Calculated properties

At the HSE06@PBE level, Ruddlesden-Popper strontium orthostannate (I4/mmm) (+2.4% biaxial strain in (100), no Poisson relaxation) shows a calculated minimum direct band gap of 4.426 eV. Experimentally, unstrained Sr2SnO4 (Cmce) has an optical gap of 4.6 eV (roughly, at an unstated temperature, by optical absorption). According to DFT (PBEsol), cristobalite-like boron arsenate has a calculated minimum direct band gap of 4.805 eV.